Formula  Space group  Case  Method  Remark  Result  experimental value
Ir₂FeCd  Fm3̄m  -  PBEsol+DMFT  -  maximum PM-phase persistent d-shell moment 2.885 μ_B; maximum equal-time d-shell moment 3.036 μ_B  -
Pb3SnMgTe5  R3m  -3% uniaxial strain along [11-20], other dimensions held  r²SCAN  -  calculated energy band gap 0.49 eV  -
Ag₂CsRbTe₂  P3̄m1  -  TASK  -  electron effective mass m* 0.15 m_0  -
GdFeO3-type SRO  -  +1.5% shear, axes [100] and [010]  PET-OMat-S (machine-learned potential)  -  E(ε) − E(0) 0.566 meV atom⁻¹; shear stress 0.997 GPa  -
chromium hexafluoride (CrF₆)  R3̄  -  r2SCANh  -  calculated energy band gap 2.71 eV  -
Sc2Pt6B  Fm-3m  -  GGA-PBEsol  -  formation energy per atom -0.96 eV atom⁻¹  -
CuHSe  Ama2  -  PET-OMAD-S (machine-learned potential)  -  softest optical mode frequency at q = 0 (negative if unstable) 76.28 cm^-1  -
C₁₄H₁₆Cl₂N₂O₆  P1̄  (100)-plane biaxial strain: -2.4%  rVV10  -  calculated energy band gap 1.40 eV  -
Hf4Al3  P6/mmm  +4.5% biaxial strain in the (0001) plane  r²SCAN  -  DOS within ~0.2 eV of EF 0.389 states/eV per atom; E(ε) − E(0) 62.73 meV atom⁻¹; average of the two in-plane principal stresses (tension taken as positive) 10.88 GPa  -
Co₃P₂O₈  P1̄  -  r²SCAN  -  modulus of rigidity (Hill average) 37.43 GPa; Young's modulus E in the Hill approximation 98.91 GPa; largest local spin magnetic moment μ_spin 2.640 μ_B; VRH Poisson's ratio 0.321; polycrystalline longitudinal sound velocity 5.827 km/s; transverse elastic wave velocity in the polycrystal 2.990 km/s  Co3P2O8 (P21/c): ordered moment 3.49 μB (single crystal, for Co, 4.2 K, single-crystal neutron diffraction)
InZr₂Ge  P4/mmm  -  DFT-LDA  doubtful: it includes the strain energy of another functional's geometry  formation energy per atom -0.55 eV atom⁻¹  -
Nb2Se3  P21/m  +3.6% biaxial strain in the (100) plane  MACE-MPA-0 (machine-learned potential)  -  E(ε) − E(0) 20.81 meV atom⁻¹; average of the two in-plane principal stresses (tension taken as positive) 4.219 GPa  -
CaLaPt2Ni6B2  P6/mmm  +1% biaxial strain in the (0001) plane  PET-OMat-S (machine-learned potential)  -  V/N 13.9 Å^3/atom  -
MgHg₃CdTe₅  R3m  -  vdW-DF2  -  V/N 39.6 Å^3/atom  -
lanthanum tantalate (LaTaO₄)  I4₁/amd  -  MACE-MPA-0 (machine-learned potential)  -  B0 111 GPa  -
HgMgTe₂  Pmn2₁  uniaxial strain ∥ [010]: -0.75%  HSE  -  V/N 34.4 Å^3/atom  -
ZrSc₄Se  C2/c  -  MACE-MPA-0 (machine-learned potential)  -  B0 59 GPa  -
Ni₄Ti₃  R3̄  P = 12 GPa  r²SCAN  -  dilatation ΔV/V -5.696 %  -
Co₂CdMgTe₄  I4̄m2  -  HSE  doubtful: it includes the strain energy of another functional's geometry  formation energy per atom -0.36 eV atom⁻¹  -
C15 Ni₂Sc  -  -  PBEsol+DMFT  -  maximum PM-phase persistent d-shell moment 0.053 μ_B; maximum equal-time d-shell moment 1.018 μ_B; quasiparticle mass enhancement 1/Z 1.244  -
InZr₆Hf  Amm2  uniaxial strain ∥ [001]: -0.8%  HSE  -  V/N 22.8 Å^3/atom  -
FeCu3  I4/mmm  -  HSE  -  DOS within ~0.2 eV of EF 0.194 states/eV per atom; spin polarization P close to the Fermi level 20.64 %; largest local spin magnetic moment μ_spin 3.483 μ_B  -
V₃HfO₈  C2/m  -  AM05  -  DOS within ~0.4 eV of EF 0.550 states/eV per atom; spin polarization P close to the Fermi level 91.18 %; largest local spin magnetic moment μ_spin 1.048 μ_B  -
Tl₂CaAs₂  P6₃/mmc  -  r²SCAN  -  DOS within ~0.2 eV of EF 0.063 states/eV per atom; modulus of rigidity (Hill average) 24.83 GPa; Young's modulus E in the Hill approximation 62.48 GPa; elastic tensor component C11 80.67 GPa; elastic tensor component C12 22.87 GPa; elastic tensor component C13 25.23 GPa  -